Calculated properties

| crystal | symmetry | case | method | remark | result | lab value |
|---|---|---|---|---|---|---|
| Co2Pd3Ni4 | C2/m | - | EAM (force field) | - | volume per atom 12.5 Å³/atom | - |
| GaAl2As3 | P3m1 | +2.4% biaxial strain in the (0001) plane | r²SCAN | - | calculated Eg (direct) 1.189 eV | - |
| Sr2CdZnO2S2 | P3m1 | - | HSE | - | calculated Eg (direct) 3.192 eV; direction-averaged hole mass mh (harmonic mean) 0.597 m_0; modulus of rigidity (Hill average) 29.80 GPa; polycrystalline Young's modulus (Hill) 77.49 GPa; second-order elastic constant C11 109.9 GPa; second-order elastic constant C12 48.44 GPa | - |
| C4H3BrN2 | P2_1/c | at p = 4 GPa | HSE06+D3(BJ) | - | calculated Eg (direct) 4.224 eV | - |
| MoRu | Pm-3m | - | r²SCAN | - | total magnetic moment per atom 0.64 μB per atom | - |
| WSnS4 | Cm | in the WSnSe4 lattice | HSE | - | calculated VBM–CBM gap 0.00 eV | - |
| VSn3S7Se | P3m1 | -2% biaxial strain in the (0001) plane | HSE06+D3(BJ) | - | total magnetic moment per atom 0.08 μB per atom | - |
| BaWAs3 | C2/m | - | PET-OMat-S (machine-learned potential) | - | volume per atom 29.5 Å³/atom | - |
| IrGe | P6_3/mmc | - | WC | doubtful: it includes the strain energy of another functional's geometry | energy difference ΔE with respect to the Pnma phase 59.15 meV atom⁻¹ | - |
| Cu2ZnGeS2Te2 | C2 | biaxial ε∥ = +2.4%, (001) plane | r²SCAN | - | volume per atom 23.1 Å³/atom | - |
| C2N2Te2 | P212121 | at 1 GPa | HSE06+D3 | - | first-shell C bond distance (max.) 1.160 Å; ΔV/V -8.682 % | - |
| hexagonal gallium(II) telluride | P6_3/mmc | at p = 8 GPa | r2SCAN+D3(BJ) | - | volume per atom 25.5 Å³/atom | GaTe (C2/m) at ambient pressure: volume 29.94 Å³/atom (diffraction) |
| tetragonal PTO | P4mm | applied [110]–[001] shear of +2.25% | r²SCAN | doubtful | CBM effective mass 0.99 m_0 | - |
| Zr4O4TeS3 | I4mm | - | LMBJ | - | direction-averaged hole mass mh (harmonic mean) 0.637 m_0 | - |
| Ru2Co3Pd2 | C2/m | in the Fe2Co3Pd2 lattice | GGA-PBEsol | - | average nearest-neighbor distance 2.498 Å; ⟨dNN⟩ (Ru site, 12-fold coordination) 2.565 Å | - |
| AgCuCdSiS4 | I-4 | - | GAM | - | CBM effective mass 0.23 m_0 | - |